{"compound": "MgHfZn2", "space_group": "P4/mmm", "method": "hybrid DFT (HSE06)", "calculated band gap [eV]": 0.00}
{"compound": "La2Pd4P3", "space_group": "I-4m2", "method": "r2SCAN+SOC", "N(E) within ~0.2 eV of EF [states/eV per atom]": 0.224}
{"compound": "YInAl6N8", "space_group": "Pm", "system": "Pb replacing Al (site 2 of 6), site fraction 1/12", "method": "DFT (r2SCAN)", "calculated largest Eg near the Fermi energy [eV]": 1.204, "calculated E_LUMO − E_HOMO [eV]": 0.000}
{"compound": "Fe", "space_group": "Fm-3m", "system": "(111) slab, film thickness 9.8 Å", "method": "hybrid DFT (HSE06)", "remark": "doubtful", "work function φ [eV]": 4.92, "experiment": "Fe (Im-3m): work function 4.81 eV ((111) face)"}
{"compound": "Hf3Rh2NiGa3", "space_group": "P-62m", "system": "(10-10) slab, film thickness 18.4 Å", "method": "hybrid DFT (HSE06)", "N(E) within ~0.2 eV of EF [states/eV per atom]": 0.387}
{"compound": "Co3AuSn2", "space_group": "P-3m1", "system": "(10-10) slab, film thickness 11.2 Å", "method": "DFT (r2SCAN)", "specific surface energy [J/m^2]": 1.01}
{"compound": "FeV2O4", "space_group": "Fd-3m", "system": "Al replacing Fe, site fraction 1/4", "method": "DFT (PBEsol)", "a-axis lattice constant [Å]": 8.272, "mean dopant–neighbour distance over the 4 closest atoms [Å]": 1.793, "relative change in volume per atom [%]": -0.623}
{"compound": "ScVO4", "space_group": "C2/c", "system": "Ru replacing vanadium, site fraction 1/4", "method": "DFT (r2SCAN)", "a-axis lattice constant [Å]": 7.124, "lattice parameter b [Å]": 10.59, "cell length c [Å]": 4.952, "mean dopant–neighbour distance over the 4 closest atoms [Å]": 1.850, "relative change in volume per atom [%]": 0.243}
{"compound": "SrLa2Ag", "space_group": "P4mm", "system": "(110) slab, film thickness 5.3 Å", "method": "r2SCAN+D3(BJ)-ATM+SOC", "N(E) within ~0.2 eV of EF [states/eV per atom]": 1.041}
{"compound": "FeAsTe", "space_group": "P21/c", "method": "N12-SX", "calculated smallest valence-to-conduction band gap at the same k-point [eV]": 1.601}
{"compound": "Ti2Au2C", "space_group": "R-3m", "method": "PET-OMAD-S (machine-learned potential)", "average volume per atom [Å³ per atom]": 14.3}
{"compound": "Au5CuBi4", "space_group": "I4", "system": "(110) slab, film thickness 6.1 Å", "method": "DFT-LDA", "remark": "doubtful", "N(E) within ~0.2 eV of EF [states/eV per atom]": 0.380}